DFT results

compound  space group  case  functional  atomic volume [A^3/atom]  expt.
HgZnGaSb2  P2/m, monoclinic  under 2 GPa pressure  PBE+D3(BJ)  24.3  -
antifluorite Li2Se  Fm-3m  +1% biaxial strain in the (110) plane  SevenNet-l3i5 (machine-learned potential)  18.8  unstrained Li2Se (Fm-3m): volume 18.05 Å³/atom (diffraction)
RbSbO2  C2/c, monoclinic  -  SevenNet-0 (machine-learned potential)  22.4  -
InGa5NAs5  P3m1  -  PET-OMAD-S (machine-learned potential)  21.6  -